Calculated properties

## hexagonal Ta2NbN3 [#187]
PBEsol results
DOS within ~0.4 eV of EF: 0.084 states/eV per atom

## Ge4SSeTe2 [Pm]
HSE06@PBE results
calculated Eg (direct): 1.033 eV

## TaNbN2 [Pm]
PBE results
cell parameter a: 5.912 Å
cell parameter along the b axis: 2.891 Å
c lattice constant: 7.822 Å

## monoclinic SiGeN2O [#4]
PBE results
cell parameter a: 5.426 Å
cell parameter along the b axis: 5.040 Å
c lattice constant: 5.442 Å
D_calc: 3.616 g/cm³
mean nearest-neighbor separation: 1.716 Å
angle between the a and c axes of the conventional cell: 116.7 deg

## tetragonal cadmium diarsenide (CdAs2) [#98]
PBEsol+D3 results
calculated gap between the highest occupied and lowest unoccupied levels: 0.151 eV

## cubic NbCu2 [#227], iron-for-copper substitution (FeCu), 1 out of 16
PBEsol results
cell parameter a: 6.831 Å
mean dopant-site bond length (CN = 6): 2.441 Å
ΔV_atom/V_atom: -0.322 %

## aluminum antimonide (AlSb), (110)-oriented surface, 13.2 Å slab
PBEsol+D3(BJ) results
calculated Eg (direct): 1.199 eV
measured: bulk AlSb (zincblende, F-43m): smallest direct gap = 2.22 eV (298 K, electroreflectance)

## Pt5Au3 [I4/mmm]
PBE results
DOS within ~0.4 eV of EF: 0.934 states/eV per atom

## monoclinic ordered Sn0.25Ge0.75O2 [#3]
PBEsol results
mean interatomic distance between germanium and its 6 nearest neighbouring atoms: 1.915 Å

## InTe, neutral In vacancy in a sheet, 36-atom cell
HSE06+D3(BJ) results
calculated width of the largest electronic gap close to EF: 1.219 eV
calculated gap between the highest occupied and lowest unoccupied levels: 0.113 eV
net spin magnetic moment per cell: 1 Bohr magnetons
largest single-site spin moment (m_max): 0.079 Bohr magnetons

## TiSi2-type titanium digermanide, (100)-oriented surface, 5.1 Å slab
RPBE results
workfunction: 4.52 eV

## MnFe2Co [P4mm]
PET-OMat-S (machine-learned potential) results
bulk modulus B: 132 GPa

## δ′-Ti2N [I41/amd], C substituting for N, 1 in 10
PBE results
DOS within ~0.4 eV of EF: 0.503 states/eV per atom

## monoclinic ordered Cs1.5K0.5PbO3 [#6]
PBEsol results
mean interatomic distance between cesium and its 5 nearest neighbouring atoms: 3.072 Å
mean interatomic distance between potassium and its 5 nearest neighbouring atoms: 2.819 Å

## W2C [Pbcn], (001) surface, 5.2 Å film
PBE results
workfunction: 4.10 eV
measured: W2C (phase not stated): work function = 3.8 eV

## orthorhombic MoPt2Si3 [#26], zinc-for-silicon substitution (ZnSi) (next to 1 Mo, 5 Pt and 2 Si), 1 out of 12
PBEsol results
cell parameter a: 3.470 Å
cell parameter along the b axis: 9.209 Å
c lattice constant: 5.474 Å
mean dopant-site bond length (CN = 8): 2.623 Å
ΔV_atom/V_atom: 0.259 %

## monoclinic Ga3AlGeO8 [#8], neutral hydrogen interstitial (H_i), supercell of 26 atoms
PBEsol results
largest displacement magnitude among host-lattice atoms: 0.202 Å

## monoclinic ordered WSe0.25Te1.75 [#8], neutral oxygen interstitial (O_i), 24-atom cell, μi = μi(pure element)
r²SCAN results
remark: doubtful: it includes the strain energy of another functional's geometry
E_f: -0.91 eV

## NbSnS4 [P3m1]
rev-vdW-DF2 results
cell parameter a: 3.523 Å
c lattice constant: 11.84 Å

## romarchite (tin monoxide), nitrogen-for-oxygen substitution (NO), x_N = 12.5%
r²SCAN results
DOS within ~0.4 eV of EF: 0.102 states/eV per atom

## titanium aluminum carbide 312 MAX phase, phosphorus-for-carbon substitution (PC), x_P = 8.33%
PW91 results
DOS within ~0.4 eV of EF: 0.356 states/eV per atom

## zinc-blende boron phosphide, (110)-oriented surface, 7.9 Å slab
HSE06 results
calculated Eg (direct): 2.015 eV
measured: BP (F-43m): smallest direct gap = 4.25 eV (film, photo- and electroreflectance)

## InGaP2 [R-3m], (11-20) surface, 7.6 Å film
PBE+D3(BJ) results
DOS within ~0.2 eV of EF: 0.293 states/eV per atom

## IrAsI, two-dimensional structure
PBEsol results
cell parameter a: 3.777 Å
mean nearest-neighbor separation: 2.547 Å
thickness t measured between outermost atomic centres: 2.812 Å
mean interatomic distance between iridium and its 3 nearest neighbouring atoms: 2.416 Å

## ZrNb2 [Fmmm], (010) surface, 14.8 Å film
revPBE results
workfunction: 3.72 eV

## tetragonal BeTeO4 [#82], gold-for-beryllium substitution (AuBe), 1 out of 5
mBJ results
calculated gap between the highest occupied and lowest unoccupied levels: 1.667 eV

## SiC [C2/m], neutral Si vacancy (3-fold site), 48-atom cell
r²SCAN results
remark: doubtful: a label or description may not fit the structure that was computed
mean radial displacement of the defect's first coordination shell (positive outward): 0.267 Å

## Mg3CdHg5Zn3S12 [P31m]
PBEsol results
E_f: -0.65 eV atom⁻¹

## TaTiSi2, (100) film, about 10 Å thick (on the ordered crystal's own axes), with W for the outermost Ti
LDA results
mean nearest-neighbor separation: 2.507 Å
thickness t measured between outermost atomic centres: 8.921 Å
nearest-neighbour separation between a substitutional atom and the host film: 2.418 Å

## Si2GeSn [P3m1], neutral Si-on-Sn antisite, 36-atom cell
PBEsol results
DOS within ~0.4 eV of EF: 0.086 states/eV per atom

## rhombohedral cadmium hafnate (CdHfO3) [#161], indium-for-hafnium substitution (InHf), 1 out of 6
r2SCAN+rVV10 results
remark: doubtful: the moment doesn't fit the electron count, so bands are partly filled on this k-mesh
net spin magnetic moment per cell: 0.800 Bohr magnetons
largest single-site spin moment (m_max): 0.118 Bohr magnetons

## rhombohedral Co3RuSi4 [#146], arsenic-for-silicon substitution (AsSi) (next to 6 Co, 1 Ru and 6 Si), 1 out of 16
MACE-MPA-0 (machine-learned potential) results
ΔE_sub: 1.28 eV